Computed values

| crystal | symmetry | functional | remark | result | experiment |
|---|---|---|---|---|---|
| Sr2MnN2O8 | C2/m | r²SCAN | doubtful | hole mass (harmonic mean over directions) 1.628 m_e | - |
| HfSe3 | Cmcm | HSE06+D3 | - | theoretical band gap 0.89 eV | HfSe3 (P21/m): band gap = 1.02 eV |